Computed values

WC-type molybdenum monophosphide by GGA-PBEsol => elastic constant C13 166.7 GPa, elastic constant C33 518.2 GPa, elastic constant C44 183.6 GPa, Poisson's ratio (Hill average) 0.246, longitudinal speed of sound in a polycrystal 7.620 km/s, transverse speed of sound in a polycrystal 4.425 km/s
B1 titanium monocarbide by vdW-DF-C09 => volume 10.0 Å³ per atom; vs experiment: volume = 10.13 Å³/atom (diffraction)
rock-salt barium monotelluride, +2% biaxial strain parallel to (001) by GGA-PBEsol => volume 43.4 Å³ per atom; vs experiment: unstrained BaTe (Fm-3m): volume = 42.62 Å³/atom (diffraction)
BeZnSe2 (R3m), +0.5% biaxial strain in the (0001) plane by GGA-PBEsol => strain normal to the (0001) plane -0.265 %
LuBi$_{2}$O$_{4}$I (P4/mmm, #123) by DFT-LDA => volume 17.1 Å³ per atom; vs experiment: volume = 17.89 Å³/atom (diffraction)
AuCd-type MoPt, +0.75% biaxial strain parallel to (010) by GGA-PBEsol => lattice constant a 4.487 Å, lattice constant b 2.708 Å, lattice constant c 4.949 Å, density 16.07 g/cm³, mean distance to the nearest neighbour 2.708 Å, shortest distance from Pt to its first shell of neighbours 2.708 Å; vs experiment: MoPt (Pmma): a = 4.475, b = 2.729, c = 4.914 Å (on the paper's own axes); unstrained MoPt (phase not stated): density = 15.7 g/cm³ (approximate)
WCu$_{2}$Pt (P4/mmm, #123) by GGA-PBEsol => elastic constant C13 211.8 GPa, elastic constant C33 213.8 GPa, elastic constant C44 47.52 GPa, Drude plasma energy (mean over directions) 5.155 eV, Drude plasma energy (in the basal plane) 5.828 eV, Drude plasma energy (along c) 3.433 eV
rock-salt NaCl (Fm-3m), at 6 GPa by GGA-PBEsol => lattice constant a 5.310 Å, density 2.592 g/cm³, mean distance to the nearest neighbour 2.655 Å, shortest distance from Cl to its first shell of neighbours 2.655 Å, longest distance from Cl to its first shell of neighbours 2.655 Å, change in volume -14.49 %; vs experiment: NaCl (cubic, Fm-3m) at ambient pressure: a = 5.64 Å; NaCl (rocksalt, Fm-3m) at ambient pressure: density = 2.164 g/cm³ (single crystal)
Nb$_{2}$W$_{2}$CN (P4mm, #99) by PET-MAD-S 1.6 (machine-learned potential) => formation energy -0.61 eV per atom
fcc aluminium by r2SCAN meta-GGA (remark: doubtful) => shear modulus (Hill average) 40.47 GPa, Young's modulus (Hill average) 106.0 GPa, Poisson's ratio (Hill average) 0.309, longitudinal speed of sound in a polycrystal 7.218 km/s, transverse speed of sound in a polycrystal 3.793 km/s, elastic Debye temperature 501.9 K; vs experiment: shear modulus = 25 GPa (fcc, 298 K), Young's modulus = 70 GPa (thin rod), Poisson's ratio = 0.33 (>99.5% pure), longitudinal speed of sound = 6320 m/s (acoustic wave velocities), transverse speed of sound = 3040 m/s (298 K, rolled), Debye temperature = 398 K (fcc)
antifluorite lithia by r2SCAN meta-GGA => volume 7.9 Å³ per atom; vs experiment: volume = 8.22 Å³/atom (diffraction)
NaLi2Sb (Fm-3m), at 5 GPa by GW (G0W0@PBE) => calculated smallest direct gap 3.376 eV